First-principles data

Calculations on ThCr2Si2-type BaPd2As2 (at a pressure of 4.5 GPa) with HSE12s yield a density of states within about 0.2 eV of the Fermi level of 0.341 states/eV per atom.
With hybrid DFT (HSE06), we obtain for orthorhombic K2Au2TiSe4 (C222) a density of 5.601 g/cm³, a mean distance to the nearest neighbour of 2.693 Å, a lattice constant a of 6.077 Å, a lattice constant b of 13.48 Å, a lattice constant c of 6.052 Å and a mean distance from the Au site to its 4 nearest neighbours of 2.617 Å.
With SCAN+rVV10, we obtain for Nb3W4Mo (P4/mmm) a volume of 16.3 Å³/atom.
Calculations on rhombohedral In2PbMo2O8 (R-3m) with MACE-MPA-0 (machine-learned potential) yield a lowest optical phonon at the zone centre (negative if imaginary) of -60.26 cm⁻¹.
Calculations on rhombohedral Na2MnTeO6 (R3) (magnetic moments reversed on every other (10-11) plane) with M08-HX yield a magnetic moment of 0.00 μB/atom.
With HISS, we obtain for tetragonal Y5NiSe4 (I4/m) (+1.6% (001) biaxial strain) a density of states within about 0.2 eV of the Fermi level of 0.580 states/eV per atom, an energy relative to the unstrained cell of 6.010 meV/atom and a mean in-plane stress, positive in tension of 2.356 GPa.
Calculations on hexagonal molybdenum ditelluride (P-6m2) (at a pressure of 2 GPa) with r²SCAN+rVV10 (remark: doubtful: two programs disagree under rev-vdW-DF2) yield a hole mass (harmonic mean over directions) of 1.804 m_e.
With PBEsol+D3, we obtain for Ba3OS2 (P-3m1) (P3m1 order with 17% unlike pairs) an electron effective mass of 0.43 m_e.
Calculations on orthorhombic LiCuZnHfS4 (P222) (uniaxial [010] strain of +2%, laterally clamped) with hybrid DFT (HSE06) yield an electron effective mass of 0.50 m_e.
With PBEsol+DMFT, we obtain for monoclinic AgNiI4 (C2) a largest lasting moment of a d shell in the paramagnet of 0.460 μB, a largest instantaneous moment of a d shell of 1.052 μB and a mass enhancement of the quasiparticles of 1.400.
As measured, unstrained P (orthorhombic black phosphorus (A17), Cmce) has a band gap of 0.35 eV. Calculations on rhombohedral phosphorus (ε_[1-100] = -1%, uniaxial) with r²SCAN+D3(BJ) yield a calculated band gap of 0.00 eV.
Calculations on monoclinic RuCo2Ni (Cm) (+4.5% (010) biaxial strain) with DFT (PBEsol) (remark: doubtful) yield an energy relative to the unstrained cell of 55.73 meV/atom.
Calculations on rhombohedral SrMg2Nb2O8 (R3m) with r²SCAN+rVV10 (remark: doubtful: it includes the strain energy of another functional's geometry) yield a formation energy of -2.86 eV/atom.
With DFT (PBEsol), we obtain for monoclinic MgYPd4SnPb (C2/m) a volume of 18.1 Å³/atom.
Calculations on Cu2HgSiS4 (I-42m) (at 2 GPa) with r²SCANh yield a calculated smallest direct gap of 1.490 eV.
With DFT (r2SCAN), we obtain for tetragonal thiourea (P-42_1m) a calculated band gap of 4.06 eV.